First-principles data

crystal, symmetry, experimental value, method, K0 [GPa]
monoclinic Sc2O3, -, Sc2O3 (Ia-3): bulk modulus = 188 GPa (isothermal), r2SCAN, 190
gamma-FeO(OH), Cmc21, FeO(OH) (phase not stated): bulk modulus = 111 GPa, r²SCAN+rVV10, 100
orthorhombic Sr2CdP2, "Cmc2_1, No. 36", -, r2SCAN, 48
cubic La4Ir6O19, "I23, No. 197", -, r2SCAN, 136